Simulation summary

Crystal	Symmetry	Case	Method	Remark	Result	measured
tetragonal Zr2NbSr3O9	P4/mmm	-	PBE	-	ΔEf -3.12 eV per atom	-
monoclinic Sn2SiGeS4Se4	C2	-	r²SCAN	-	mass density 3.872 g/cm³; avg. NN distance rNN 2.266 angstrom; unit cell dimension a 8.406 angstrom; unit-cell parameter b 9.577 angstrom; c-axis length 8.340 angstrom; lattice angle β of the conventional cell 91.91 °	-
orthorhombic AlGaIn2Sb4	Pmm2	-	PBE	-	V/N 33.2 Å3/atom	-
cubic TiPbO3	-	started as Pm-3m	r²SCAN	-	calculated band gap 1.94 eV	-
monoclinic Nb2Hf2Si3Ge	Pm	-	PBEsol	-	V/N 16.1 Å3/atom	-
hexagonal ordered Ge1.5Si1.5N4	P-6	-	PBEsol	doubtful: it includes the strain energy of another functional's geometry	ΔEf -0.65 eV per atom	-
SiC	P-6m2	-	PBEsol	-	average DOS within approximately ±0.2 eV of the Fermi level 0.274 states/eV per atom; average vF 11.11 10⁵ m/s	-
orthorhombic B3Al3P5As	Pmm2	-	MACE-MPA-0 (machine-learned potential)	-	V/N 16.2 Å3/atom	-
Ti4CN	I-4m2	+2% uniaxial strain along [100]	PBEsol	-	average DOS within approximately ±0.2 eV of the Fermi level 0.547 states/eV per atom; energy difference ΔE with respect to the unstrained lattice 5.315 meV per atom; uniaxial normal stress (compression negative) 6.784 GPa	-
rock-salt SrS	Fm-3m	+1.2% biaxial strain in the (110) plane	PET-MAD-S 1.6 (machine-learned potential)	-	V/N 28.1 Å3/atom	unstrained SrS (Fm-3m): volume 27.27 Å³/atom (diffraction)
anatase TiO2	I41/amd	+1.5% biaxial strain in the (001) plane	PBE	-	calculated band gap 2.00 eV	unstrained TiO2 (anatase, I41/amd): band gap 3.2 eV
tetragonal LiBPbO4	I-4	on the lattice of LiBGeO4	PBEsol	without LO-TO splitting	ω_max(Γ) 1007 cm^-1	-